DFT results

compound & symmetry & case & theory & remark & result & experimental value \\
\hline
Nb2Mo2VCr3C4 & I4mm & - & PBEsol & - & average volume per atom 11.1 A^3/atom & - \\
S2Se4Sn2Ti & P-3m1 & - & LDA & doubtful: it includes the strain energy of another functional's geometry & formation enthalpy -0.64 eV per atom & - \\
LiZnPO4 & I-4 & -0.5% uniaxial strain along [100] & MACE-MPA-0 (machine-learned potential) & - & average volume per atom 12.4 A^3/atom & unstrained LiZnPO4 (Cc): volume = 12.02 Å³/atom (diffraction) \\
monoclinic Ga2Se3 & - & - & r2SCAN & - & formation enthalpy -0.70 eV per atom & Ga2Se3 (phase not stated): formation enthalpy = -406 kJ/mol (298 K, emf cell) \\
MgAl2Se4 & Cccm & - & LDA & - & electron effective mass 0.14 m₀ & - \\
intermetallic BaCd4La & F-43m & - & LAK & - & mean density of states in a window of roughly ±0.2 eV centred on E_F 0.697 states/eV per atom & - \\
CdMg5SSe3Te2 & Pmm2 & - & revTPSS & doubtful: it includes the strain energy of another functional's geometry & excess enthalpy over a mechanical mixture of Pmm2 Mg5CdS3Se3 and Pmm2 Mg5CdTe3Se3 14.41 meV/atom & - \\
Cd2Hg4S5Se & Cm & - & Stillinger-Weber (force field) & - & bulk modulus B_0 64 GPa & - \\
intermetallic Fe2Co & I4/mmm & - & MEAM (force field) & without LO-TO splitting & highest-frequency Γ mode without LO–TO splitting 289 1/cm & - \\
ZrMoN2 (zirconium molybdenum nitride) & Amm2 & - & r2SCAN & - & D_calc 8.021 g cm⁻³; average nearest-neighbour interatomic distance 2.184 Å; lattice constant a 2.969 Å; unit-cell edge length b 5.777 Å; c-axis length 10.39 Å; avg. NN distance at the Zr site (6 neighbors) 2.283 Å & - \\
alpha-AgGaO2 & R-3m & -3% [0001] uniaxial strain & TASK & - & computed electronic band gap 1.87 eV & unstrained AgGaO2 (α, R-3m): band gap = 2.4 eV \\
YVO4 & I41/amd & - & DD-r2SCANH & - & computed electronic band gap 5.34 eV & band gap = 3.8 eV (zircon, single crystal, optical absorption and reflectance) \\
NaIrS2 & R-3m & - & LDA & - & formation enthalpy -0.87 eV per atom & - \\
intermetallic CaAg3Ga & I4mm & - & r2SCAN+SOC & - & average volume per atom 20.9 A^3/atom & - \\
CsLiZrF6 (cesium lithium zirconium fluoride) & P312 & - & SevenNet-0 (machine-learned potential) & - & C44 9.62 GPa; Hill-averaged Poisson ratio 0.307; longitudinal sound speed in the polycrystalline material 3.241 km/s; polycrystalline shear wave velocity 1.709 km/s; elastic Debye temperature θ_D 211.2 K & - \\
Fe3Mo3Ge2 (iron molybdenum germanide) & R32 & - & r2SCAN & - & formation enthalpy 0.13 eV per atom & - \\